TM run on MgPb2SnS4 (C2/m) (remark: doubtful: it includes the strain energy of another functional's geometry) finished: E_form = -0.77 eV/atom
vdW-DF2 run on Mg2SiS4 (P-3m1) (remark: doubtful: it includes the strain energy of another functional's geometry) finished: E_form = -1.31 eV/atom
DFT-PBEsol run on Sr3Al2O6 (R-3c) finished: E_form = -2.81 eV/atom [measured: Sr3Al2O6 (Pa-3): formation enthalpy -844.79 kcal/mol (298 K)]
DFT (LDA) run on Ti6VCrMn8 (I4/mmm) (remark: doubtful: it includes the strain energy of another functional's geometry) finished: E_form = -0.29 eV/atom
PET-OMat-S (machine-learned potential) run on InSbSe2 (R-3m) finished: E_form = -0.31 eV/atom
PET-OMat-S (machine-learned potential) run on BaHfSe3 (P6_3/mmc) finished: E_form = -1.59 eV/atom
r²SCAN+D3(BJ) run on Mg3Cu3As4 (P-43m) (remark: doubtful: it includes the strain energy of another functional's geometry) finished: E_form = -0.21 eV/atom
DFT-r2SCAN run on InB4AsPSb3 (P1) finished: E_form = 0.29 eV/atom
r²SCAN+rVV10 run on ordered Hf1.5Ti0.5Pt3 (Amm2) (remark: doubtful: it includes the strain energy of another functional's geometry) finished: E_form = -1.15 eV/atom
TPSS run on TlCuSe (P4/nmm) (remark: doubtful: it includes the strain energy of another functional's geometry) finished: E_form = -0.21 eV/atom [measured: formation enthalpy -80.5 kJ/mol (298 K, EMF)]
DFT-PBEsol run on YAgSe2 (C2/m) finished: E_form = -1.21 eV/atom
PET-OMat-S (machine-learned potential) run on RuPt2Ni2Co5 (P4mm) finished: E_form = 0.12 eV/atom
DFT-r2SCAN run on Ag3Cd2BiO6 (C2/m) finished: E_form = -0.81 eV/atom
DFT-r2SCAN run on Ti2ZrMoC4 (C2/m) finished: E_form = -0.78 eV/atom
PBEsol+D3 run on GeP2O6F2 (P-3) (remark: doubtful: it includes the strain energy of another functional's geometry) finished: E_form = -2.21 eV/atom
DFT-r2SCAN run on CaNiO3 (Pm-3m) finished: E_form = -1.73 eV/atom
DFT (LDA) run on SrGe2Te3 (Immm) finished: E_form = -0.56 eV/atom
DFT-PBEsol run on Ba2CaMgCd2N2As2 (Cm) finished: E_form = -0.63 eV/atom
DFT (LDA) run on KO3I (P21/m) (remark: doubtful: it includes the strain energy of another functional's geometry) finished: E_form = -1.10 eV/atom [measured: formation enthalpy -508.2 kJ/mol (monoclinic, 298 K)]
rSCAN run on GaAl2As3 (P3m1) finished: E_form = -0.57 eV/atom
vdW-DF3-opt2 run on HfSnS2Se2 (C2/m) finished: E_form = -0.90 eV/atom
optPBE-vdW run on PrFe2C2 (I4/mmm) (remark: doubtful) finished: E_form = -0.26 eV/atom
DFT-PBEsol run on Sn2Cd3Se2Te3 (C2/m) finished: E_form = -0.34 eV/atom
RPA@PBEsol run on 1T-MnTe2 (P-3m1) (remark: doubtful: it includes the strain energy of another functional's geometry) finished: E_form = -0.33 eV/atom [measured: MnTe2 (Pa-3): formation enthalpy -125 kJ/mol (at 298 K, from electromotive forces at 300–450 K)]
DFT-r2SCAN run on Hf6CuGa2 (P-62m) finished: E_form = -0.33 eV/atom
PET-OMat-S (machine-learned potential) run on ZnAl2SnN4 (Cm) finished: E_form = -0.69 eV/atom
DFT-r2SCAN run on MnFe3N4 (Pc) (remark: doubtful) finished: E_form = -0.10 eV/atom
DFT-HSE06 run on Y2ScAlN4 (Pmm2) finished: E_form = -1.63 eV/atom
MACE-MPA-0 (machine-learned potential) run on In4GeO3 (I4/mmm) finished: E_form = -0.74 eV/atom
WC run on Ga2GeTe (Pmn21) (remark: doubtful: it includes the strain energy of another functional's geometry) finished: E_form = -0.13 eV/atom
PET-OMat-S (machine-learned potential) run on FeCo7 (Fmmm) finished: E_form = 0.02 eV/atom
MACE-MPA-0 (machine-learned potential) run on Pt2Pd5 (C2/m) finished: E_form = -0.02 eV/atom